NaCl-type TlI ((001) biaxial strain, ε_∥ = +1%, ε_⊥ = 0) was studied in HSE06@PBE, where its theoretical band-gap energy equals 2.79 eV. When unstrained TlI (Cmcm) is measured, the band gap is 2.87 eV (single crystal, 2 K, polarised reflectance).
monoclinic WTi₃O₈ in C2/m (+1.5% (010) biaxial strain) was studied in DFT-PBE, where its theoretical band-gap energy equals 0.00 eV.
orthorhombic Nb₃Mo₃PtAl in Pmm2 (-1.5% (100) biaxial strain) was studied in DFT-PBEsol, where its theoretical band-gap energy equals 0.00 eV.
Within DFT-HSE06, TiSSe in P3m1 (on the lattice of ZrSSe) is found to have a theoretical band-gap energy of 0.93 eV.
Within rSCAN, AlNbO4 in Cmmm (-1% biaxial strain in the (001) plane) is found to have a theoretical band-gap energy of 1.89 eV.
Within DFT-PBEsol, rutile TiO2 in P42/mnm (+2.25% shear strain between [100] and [001]) is found to have a theoretical band-gap energy of 1.86 eV. As measured, unstrained TiO2 (rutile, P42/mnm) has a band gap of 3.03 eV.
Within rSCAN, zinc-blende ZnS in F-43m (+1% (111) biaxial strain) is found to have a theoretical band-gap energy of 2.42 eV. In experiments on unstrained ZnS (zincblende, F-43m), the band gap is 3.54 eV (300 K, direct).
monoclinic NaHHf₂O₅ in Cm was studied in HSEsol, where its theoretical band-gap energy equals 4.41 eV.
Within HSE06@PBE, monoclinic GeSi₂N₄ in Cc (under uniaxial strain of -2% in the [001] direction) is found to have a theoretical band-gap energy of 4.93 eV.
trigonal Ga₂AlP₃ in P3m1 was studied in DFT-HSE06, where its theoretical band-gap energy equals 2.27 eV.
Within DFT (LDA), an isolated sheet of AgSbBr₄ is found to have a theoretical band-gap energy of 1.27 eV.
Within HSE06@PBE, Mg3SSeTe in P3m1 (+1% uniaxial strain along [11-20]) is found to have a theoretical band-gap energy of 2.14 eV.
Within DFT (LDA), wurtzite CdTe (-2% (0001) biaxial strain) is found to have a theoretical band-gap energy of 0.70 eV. Measurements on CdTe (wurtzite, P63mc) find a band gap of 1.53 eV (nanostructure, micro-photoluminescence).
tetragonal Li₂PbTa₂O₇ in I4/mmm was studied in PBE0@PBE, where its theoretical band-gap energy equals 4.52 eV.
half-Heusler HfNiSi (+1.5% (001) biaxial strain) was studied in PBE0, where its theoretical band-gap energy equals 1.39 eV.
Within HSE06@PBE, β-Si3N4 in P63/m (started as P63/m) is found to have a theoretical band-gap energy of 5.78 eV. Measurements on Si3N4 (amorphous) find a band gap of 5.0 eV (approximate value).